Simulation summary

* paramelaconite (Cu4O3), +1.5% uniaxial strain along [100]: PBEsol (remark: doubtful) mean atomic volume 11.8 Å³ per atom [measured: unstrained Cu4O3 (I41/amd): volume 12.09 Å³/atom (diffraction)]
* rhombohedral BiF6Tl (R-3): PET-MAD-S 1.6 (machine-learned potential) mean atomic volume 16.8 Å³ per atom